DFT results

Formula & Space group & System & Method & Result & lab value \\
\hline
O3-NaRhO2 & R-3m & +1.5% biaxial strain in the (0001) plane & HSE06 & calculated band gap 3.12 eV & unstrained NaRhO2 (R-3m): band gap 1.8 eV (298 K, UV-vis diffuse reflectance) \\
MnFePt$_6$ & Fm-3m, cubic & - & PBE & spin polarisation near the Fermi level -5.55 %; shear modulus (Hill average) 83.81 GPa; Young's modulus (Hill average) 223.3 GPa; elastic constant C11 303.1 GPa; elastic constant C12 180.4 GPa; elastic constant C44 103.3 GPa & - \\
PdNiSi$_2$ & Pmc2$_1$, orthorhombic & - & PBE & longest distance from Pd to its first shell of neighbours 2.818 Å & - \\
Cu$_2$Bi$_2$AsNCl$_2$ & R3m, rhombohedral & under an applied pressure of 1.5 GPa & r2SCAN & density of states within about 0.2 eV of the Fermi level 0.509 states/eV per atom & - \\
Ta2Nb2Si3Ge & Pm & +0.75% biaxial strain in the (001) plane & PBEsol & lattice constant a 4.956 Å; lattice constant b 3.253 Å; lattice constant c 7.936 Å; density 9.146 g/cm³; mean distance to the nearest neighbour 2.643 Å; shortest distance from Ta to its first shell of neighbours 2.629 Å & - \\
BiBPAs & R3m, rhombohedral & - & PBE+D3 & calculated band gap 0.00 eV & - \\
Mg14AgSb & P-6m2 & -1% uniaxial strain along [0001] & SevenNet-l3i5 (machine-learned potential) & energy relative to the unstrained cell 0.209 meV/atom; uniaxial stress, positive in tension -0.274 GPa & - \\
ordered Cd$_{0.5}$Zn$_{0.5}$SnO$_3$ & R3, rhombohedral & - & HSE06@PBE & calculated smallest direct gap 3.004 eV & - \\